- BaPtGa (P4/nmm): MACE-MPA-0 (machine-learned potential) volume 28.9 Å³ per atom
- Pd2 Zn1 Zr1 (I4/mmm): r²SCAN volume 16.0 Å³ per atom
- Ge3 Sn1 (R3m), under biaxial strain of -0.5% in the (0001) plane: GFN1-xTB (tight binding) volume 26.0 Å³ per atom
- Li2 Sc2 Se3 Te1 (C2): r²SCAN volume 28.2 Å³ per atom
- Cd2 Hg1 Se6 Zn3 (P3m1): vdW-DF-C09 volume 25.3 Å³ per atom
- Mo5 Sc1 (C2/m): HSE06 volume 16.1 Å³ per atom
- Sc5Au (C2/m): SOGGA volume 22.0 Å³ per atom
- rhombohedral Bi2Te3 (R-3m), ε_[11-20] = -3%, uniaxial: rVV10 volume 35.8 Å³ per atom [measured: unstrained Bi2Te3 (R-3m): volume 33.95 Å³/atom (diffraction)]
- infinite-layer SrCuO2 (P4/mmm): vdW-DF-cx volume 13.2 Å³ per atom
- Ti3Ir2AuGa2Al (Amm2): r²SCAN volume 15.4 Å³ per atom
- SrMgZn2Ga2 (P-3m1): PBEsol volume 20.1 Å³ per atom
- As1 Ca2 P1 S6 (R3), under biaxial strain of +1% in the (0001) plane: MACE-MPA-0+D3(BJ) (machine-learned potential) volume 23.2 Å³ per atom
- Ba1 Se4 W1 (I4_1/amd), under biaxial strain of +1% in the (001) plane: r²SCAN volume 37.1 Å³ per atom
- In2GaAsSb2 (P-4m2): PBEsol volume 30.4 Å³ per atom
- fergusonite YTaO4 (C2/c), ε_[100] = +1%, uniaxial: r²SCAN+SOC volume 12.3 Å³ per atom [measured: unstrained YTaO4 (P2/c): volume 12.21 Å³/atom (diffraction)]
- Al3 Co1 Pt2 (P4/mmm): HSE06 volume 13.3 Å³ per atom